With r2SCAN+rVV10, we obtain for monoclinic BiSiF₆ in C2/m a ΔHf of -2.96 eV/atom. Calculations on triclinic AlMgP₈ in P1̄ with r²SCAN yield a magnetization M of 0.00 Bohr magnetons per atom. With HSE06, we obtain for BaIn2Se4 in Pnma a computed minimum direct band gap of 1.27 eV. In experiments on BaIn2Se4 (Fddd), the band gap is 2.62 eV (single crystal, 11 K, optical energy gap). With HSE06, we obtain for Rb2PdO2 in Immm a computed bandgap energy of 3.01 eV. Calculations on trigonal Nb₆BaS₈ in P3̄ with r2SCAN+rVV10 yield a maximum plasma frequency over all directions of 4.44 eV and a plasma frequency anisotropy (ωp,max − ωp,min) of 3.86 eV. Calculations on hexagonal Hg₂NBr with r2SCAN+rVV10 yield a crystallographic density Dx of 7.67 g cm⁻³, a formation energy with respect to competing phases of 391 meV atom⁻¹ and a cohesive energy Ec of 1.81 eV/atom. Calculations on tetragonal AgBr in P4/nmm with vdW-DF-cx yield a computed bandgap energy of 0.84 eV. In the lab, AgBr (Fm-3m) shows a band gap of 2.8 eV (probably from optical gap). With r2SCAN+rVV10, we obtain for orthorhombic Sn₃RbAs₃ in Pnma a ΔHf of -0.33 eV/atom. Calculations on rhombohedral Cd₂BaLi₃P₃ in R3m with HSE06 yield a computed bandgap energy of 1.45 eV. Calculations on orthorhombic Ta₂LiN₃ in Immm with r²SCAN yield a magnetization M of 0.00 Bohr magnetons per atom. With r²SCAN, we obtain for Sn3SeI2Br2 in P-3m1 an optical dielectric constant of 8.09. Calculations on monoclinic Ga₂Se₃ with HSE06 yield a ΔHf of -0.70 eV/atom. When Ga2Se3 (cubic, F-43m) is measured, the formation enthalpy is -408.8 kJ/mol (298 K). Calculations on orthorhombic Sr₅Sb₂O₂ in Pbam with r2SCAN+rVV10 yield a crystallographic density Dx of 4.77 g cm⁻³, a formation energy with respect to competing phases of 36 meV atom⁻¹ and a cohesive energy Ec of 4.41 eV/atom. Calculations on ThSe2 in P21/m with HSE06 yield a computed minimum direct band gap of 2.92 eV. With r²SCAN, we obtain for tetragonal HfYSi in P4/nmm a volume of 22.4 Å³/atom. Calculations on rhombohedral Al₅Ag₂Li in R3̄m with r²SCAN yield a phonon-limited resistivity along the most conductive direction at 300 K of 7.91 micro-ohm cm, a ratio of the resistivity along the least conductive direction to that along the most conductive of 1.67, a phonon-limited resistivity at 77 K from the Ziman formula (r2SCAN) of 1.04 micro-ohm cm, a r2SCAN relative temperature coefficient of the electron-phonon resistivity, d(ln ρ)/dT, at 300 K of 0.39 % per K, a Drude momentum relaxation time at T = 300 K calculated with r²SCAN of 12.7 fs and a r2SCAN plasma frequency of 6.50 eV.